Calculated properties

compound; symmetry; system; theory; remark; result; experimental value
MgP₄ (magnesium phosphide); P2₁/c, #14; -; HSE06; -; "theoretical widest gap near the Fermi level 1.182 eV; theoretical gap between filled and empty levels 1.182 eV"; -
SrPdF6; R-3; O substituting for F, 1 in 24; HSE06; doubtful; theoretical widest gap near the Fermi level 3.389 eV; -
In3Ga5P8; Cm; -; r²SCAN+D3(BJ); -; "theoretical widest gap near the Fermi level 1.308 eV; theoretical gap between filled and empty levels 1.308 eV"; -
stannite Cu₂ZnGeS₄; I4̄2m, #121; copper-site nickel, 1 out of 10; HSE06; doubtful; theoretical widest gap near the Fermi level 1.448 eV; undoped Cu2ZnGeS4 (stannite, I-42m): band gap 2.25 eV (300 K, direct)
Sc₂InN₃ (scandium indium nitride); P4/mmm, #123; -; HSE06; -; "theoretical widest gap near the Fermi level 1.290 eV; theoretical gap between filled and empty levels 1.290 eV"; -
perovskite KTaO₃; -; tantalum-site bismuth, 1 out of 8; HSE06; -; "theoretical widest gap near the Fermi level 2.347 eV; theoretical gap between filled and empty levels 2.347 eV"; undoped KTaO3 (Pm-3m): band gap 3.5 eV (powder, diffuse reflectance)
La₄Ti₃O₁₂ (lanthanum titanium oxide); R3̄, #148; titanium-site tin (site 2 of 2), 1 out of 6; RS-DDH; -; "theoretical widest gap near the Fermi level 4.890 eV; theoretical gap between filled and empty levels 4.890 eV"; undoped La4Ti3O12 (R-3): band gap 3.95 eV (powder, diffuse reflectance onset)
rorisite (CaFCl); P4/nmm, #129; chlorine-site oxygen, +1.2% (001) epitaxial strain, dopant fraction 1/8; GGA-PBEsol; -; "theoretical widest gap near the Fermi level 4.092 eV; theoretical gap between filled and empty levels 1.060 eV"; -
ordered In₀.₈Ga₀.₂P₀.₄Sb₀.₆; P1, #1; -; HSE06; -; "theoretical widest gap near the Fermi level 0.276 eV; theoretical gap between filled and empty levels 0.276 eV"; -
BaMg₂Sb₂ (barium magnesium antimonide); I4/mmm, #139; -; HSE06; -; "theoretical widest gap near the Fermi level 0.868 eV; theoretical gap between filled and empty levels 0.868 eV"; -
3R-ScCuO₂; -; scandium-site tellurium, 1 out of 7; HSE06; doubtful; theoretical widest gap near the Fermi level 1.468 eV; undoped ScCuO2 (3-layer polytype, R-3m): optical gap 3.88 eV (powder, UV-vis absorption spectra)
ordered InSe₀.₈₇₅S₀.₁₂₅; P3m1, #156; neutral selenium vacancy defect (site 2 of 7), supercell of 48 atoms; HSE06+D3(BJ); -; "theoretical widest gap near the Fermi level 0.966 eV; theoretical gap between filled and empty levels 0.966 eV"; -
Ge₆SSe₄Te; P1, #1; -; SCAN0; doubtful; "theoretical widest gap near the Fermi level 1.034 eV; theoretical gap between filled and empty levels 1.034 eV"; -
GaS (gallium sulfide); R3̄m, #166; sulfur-site aluminum, 1 out of 26; HSE06; -; "theoretical widest gap near the Fermi level 1.222 eV; theoretical gap between filled and empty levels 0.000 eV; net spin moment of the cell 1 μB; largest spin moment on one atom 0.152 μB"; GaS (3-layer polytype, R-3m): band gap 2.55 eV (film, room-temperature photoluminescence)
K₂NaCoN₆O₁₂; Fm3̄, #202; neutral potassium vacancy defect, supercell of 44 atoms; PBEsol+U; -; "theoretical widest gap near the Fermi level 2.536 eV; theoretical gap between filled and empty levels 0.000 eV"; -
GaBiO₄ (gallium bismuth oxide); Cmmm, #65; oxygen-site sulfur (next to 1 Bi and 2 Ga), 1 out of 16; HSE06; -; "theoretical widest gap near the Fermi level 1.119 eV; theoretical gap between filled and empty levels 0.040 eV"; -